First-principles data

Calculations on calcite-type scandium borate with GW (G₀W₀@PBE) yield a computed lowest direct band-gap energy E_dir of 6.934 eV. With PBE+D3(BJ), we obtain for cristobalite-type germanium dioxide (P41212) a computed lowest direct band-gap energy E_dir of 3.271 eV. In the lab, GeO2 (rutile, P42/mnm) shows a band gap of 4.68 eV (10 K, optical absorption). With GW (G₀W₀@PBE), we obtain for HT-lithium cobalt oxide (+1.5% uniaxial strain along [0001], other dimensions held) a computed lowest direct band-gap energy E_dir of 1.907 eV. With DFT-PBEsol, we obtain for InGaAl4N6 (P3m1) a computed lowest direct band-gap energy E_dir of 1.414 eV. With mBJ, we obtain for lithium aluminum disulfide (P3m1) a computed lowest direct band-gap energy E_dir of 2.622 eV. Calculations on MoSeTe (P-6m2) (-1.2% biaxial strain in the (0001) plane) with DFT (LDA) yield a computed lowest direct band-gap energy E_dir of 0.681 eV. With PBE+D4, we obtain for ordered LiZnP0.5As0.5 (R3m) a computed lowest direct band-gap energy E_dir of 0.928 eV. With DFT-PBE, we obtain for ordered Hf0.5Ti0.5O2 (C2/m) (+1% biaxial strain in the (010) plane) a computed lowest direct band-gap energy E_dir of 2.952 eV.